Computed values

Calculations on C_{P} (next to 2 Pd and 2 Si) in PdSi2P3 (Imm2, no. 44) (1 of 15 replaced) with PET-OMat-S (machine-learned potential) yield a substitution energy E_sub of 1.70 eV. Calculations on Fe5Al2 (R-3m) with DFT (PBEsol) yield a magnetization M of 1.42 μB per atom. Calculations on Ti5Nb (Amm2, no. 38) with DFT (r2SCAN) yield a V/N of 17.4 Å³/atom. With DFT (PBEsol), we obtain for Ir3Co4 (11-20) (R-3m, no. 166) (film thickness 6.6 Å) a work function Φ of 4.69 eV. Calculations on MgLa6Sn (P4/mmm, no. 123) with MS0 yield a ΔHf of -0.28 eV/atom. Calculations on Li_{Ag} in Ag2CuSbSe4 (I-42m, no. 121) (1 of 8 replaced) with DFT (r2SCAN) yield a DOS near EF (about ±0.4 eV) of 0.260 states/eV per atom. Calculations on barite-type strontium sulfate (001) (film thickness 6.9 Å) with hybrid DFT (HSE06) yield a surface energy σ of 0.38 J/m^2. Calculations on Zr2In (P6_3/mmc, no. 194) with hybrid DFT (HSE06) yield a DOS near EF (about ±0.4 eV) of 0.800 states/eV per atom. Calculations on Pb substituting for Ti in Ti2VO5 (C2/c) (1 in 8) with vdW-DF-cx (remark: doubtful: it includes the strain energy of another functional's geometry) yield a substitution energy E_sub of 5.60 eV. With DD-RSH-CAM, we obtain for CsSrCO3F (Amm2, no. 38) a calculated width of the largest electronic gap close to EF of 8.894 eV and a calculated E_gap (HOMO-LUMO) of 8.894 eV. With hybrid DFT (HSE06), we obtain for neutral As_{P} (next to 4 Ga) in ordered In0.5Ga0.5P0.5As0.5 (P-4m2, no. 115) (pure-element reservoirs, 32-atom supercell) an energy of formation of -0.01 eV. With optPBE-vdW, we obtain for Zn_{Ir} (4-fold site) in Mg2Ir5CuB2 (P4/mbm, no. 127) (1 of 20 replaced) (remark: doubtful) a DOS near EF (about ±0.4 eV) of 0.432 states/eV per atom. Calculations on the (010) surface of Lu2Si2O7 (P21/c) (5.3 Å film) with hybrid DFT (HSE06) yield a surface energy σ of 1.14 J/m^2. As measured, Ni3V2O8 (Cmce) has an ordered moment of 2.4 μB (single crystal, for Ni, 0.1 K, single-crystal neutron diffraction). With vdW-DF-cx, we obtain for kagome-staircase nickel orthovanadate a highest spin moment of any atom of 1.503 Bohr magnetons. Experimentally, TiCu2Al (Fm-3m) has a volume of 13.66 Å³/atom (diffraction). With MACE-MPA-0 (machine-learned potential), we obtain for TiCu2Al (Fm-3m, no. 225) a V/N of 13.7 Å³/atom. With PET-OMat-S (machine-learned potential), we obtain for MnCu3Fe2Ge6 (C2/m, no. 12) a B0 of 103 GPa.